Computed values

According to HSE06, orthorhombic NaHoSiO4 (space group Pnma, no. 62) (remark: 4f levels left out) has a calculated minimum direct band gap of 6.23 eV. At the r2SCAN+rVV10 level, tetragonal KNa2PSe4 (space group P-42_1c, no. 114) shows a calculated minimum direct band gap of 1.68 eV. According to HSE06, orthorhombic KUTaO6 (space group Imma, no. 74) has a calculated minimum direct band gap of 3.62 eV, a calculated band-gap energy (incl. SOC) of 3.17 eV and a calculated smallest direct gap including spin–orbit coupling (SOC) of 3.20 eV. At the HSE06 level, Cs2NaLuAt6 (space group Fm-3m) shows a calculated minimum direct band gap of 3.43 eV, a calculated band-gap energy (incl. SOC) of 2.75 eV and a calculated smallest direct gap including spin–orbit coupling (SOC) of 2.75 eV. At the r2SCAN+rVV10 level, monoclinic La4N2Te3 (space group C2/m, no. 12) shows a calculated minimum direct band gap of 1.46 eV and a calculated band-gap energy (incl. SOC) of 0.99 eV. According to HSE06, BiMnPtO6 (space group P42nm) has a calculated minimum direct band gap of 1.03 eV. At the r2SCAN+rVV10 level, monoclinic C7H6O5 (space group P2_1/c, no. 14) shows a calculated minimum direct band gap of 2.82 eV. According to HSE06, trigonal NaIrIO6 (space group P312, no. 149) has a calculated minimum direct band gap of 1.68 eV. At the HSE06 level, monoclinic UPo3 (space group P2_1/m, no. 11) shows a calculated minimum direct band gap of 0.41 eV. At the HSE06 level, monoclinic Li3Tb2YSe6 (space group C2/m, no. 12) (remark: 4f levels left out) shows a calculated minimum direct band gap of 2.93 eV. According to HSE06, monoclinic EuCl4 (space group C2/m, no. 12) has a calculated minimum direct band gap of 1.10 eV. At the r2SCAN+U+rVV10 level, TlAgMnBr4 (space group P21/m) shows a calculated minimum direct band gap of 3.23 eV and a calculated band-gap energy (incl. SOC) of 3.04 eV. At the r2SCAN+rVV10 level, monoclinic IrAsS4 (space group C2/m, no. 12) shows a calculated minimum direct band gap of 1.07 eV and a calculated band-gap energy (incl. SOC) of 0.37 eV. As measured, Bi4Ti3O12 (orthorhombic layered perovskite (Aurivillius), Aea2) has a band gap of 3.33 eV (powder, UV-vis diffuse reflectance spectroscopy). At the HSE06 level, monoclinic Bi4Ti3O12 shows a calculated minimum direct band gap of 3.98 eV, a calculated band-gap energy (incl. SOC) of 3.42 eV and a calculated smallest direct gap including spin–orbit coupling (SOC) of 3.57 eV. At the r²SCAN level, tetragonal CaHf(AsO4)2 (space group I-4m2, no. 119) shows a calculated minimum direct band gap of 4.44 eV and a calculated band-gap energy (incl. SOC) of 4.44 eV. According to HSE06, Ag2CrF7 (space group C2/c) has a calculated minimum direct band gap of 0.66 eV.